DFT results

With PBEsol, we obtain for orthorhombic Cs3Rb3ZnHg2Te3 (Imm2) a calculated band gap of 1.77 eV. Calculations on orthorhombic ordered Sn0.1Ge0.3Si0.6 (Imm2) (biaxial ε∥ = +1.5%, (100) plane) with BEEF-vdW yield a cell volume per atom of 23.3 Å^3/atom. With PBEsol, we obtain for B20 PtAl (P213) a cell volume per atom of 14.4 Å^3/atom. Calculations on orthorhombic SnSi2 (Imma) with r2SCAN yield a calculated band gap of 0.00 eV. Calculations on TaIrSi (F-43m) (-0.75% biaxial strain in the (001) plane) with evGW0@r²SCAN yield a calculated band gap of 1.12 eV. Calculations on trigonal MgPb2SSe2 (P-3m1) with PBEsol yield an elastic constant C13 of 45.41 GPa, an elastic constant C33 of 92.03 GPa, an elastic constant C44 of 41.77 GPa, a νH of 0.283, a vL (polycrystal) of 3.774 km/s and an aggregate shear-wave velocity VS of 2.075 km/s. Calculations on rhombohedral ordered In0.2Ga0.8P (R3m) (uniaxial strain ε = +1% along [0001]) with MS2 yield a calculated minimum direct band gap of 1.522 eV. With r2SCAN, we obtain for α-V2O5 (Pmmn) (uniaxial strain ε = +4.5% along [010]) (remark: without LO-TO splitting) a highest Γ-point phonon frequency of 1029 cm⁻¹. When unstrained V2O5 (layered V2O5 (PDF 41-1426), Pmmn) is measured, the highest zone-centre phonon is 996 cm⁻¹ (powder, operando Raman spectroscopy). With HSE12, we obtain for tetragonal MnCuAl (P4/nmm) an electronic density of states near the Fermi level (within about 0.2 eV) of 0.377 states/eV per atom. With PBEsol, we obtain for orthorhombic ordered Hf0.5Ti0.5GeO4 (Imm2) a cell volume per atom of 10.5 Å^3/atom. Calculations on tetragonal ordered Cs0.5K0.5HI2 (I422) with PBEsol yield a bulk modulus B of 10 GPa. With HSE06, we obtain for BaCo2Sb2 (I4/mmm) (on the lattice of BaRh2Sb2) an electronic density of states near the Fermi level (within about 0.2 eV) of 0.459 states/eV per atom, a spin polarisation in the vicinity of the Fermi level of -30.21 % and a maximum site-projected spin moment of 2.277 Bohr magnetons. Calculations on tetragonal AgCuSn2 (P4/mmm) with HSEsol yield a cell volume per atom of 19.5 Å^3/atom. Calculations on triclinic Cu2HgBrCl2I (P1) with DD-RSH-CAM yield a calculated band gap of 2.86 eV. Calculations on trigonal IrPt2 (P-3m1) with HSE06 yield a cell volume per atom of 14.7 Å^3/atom. With MACE-MPA-0 (machine-learned potential), we obtain for monoclinic Ti3GeTe8 (P2) a bulk modulus B of 45 GPa.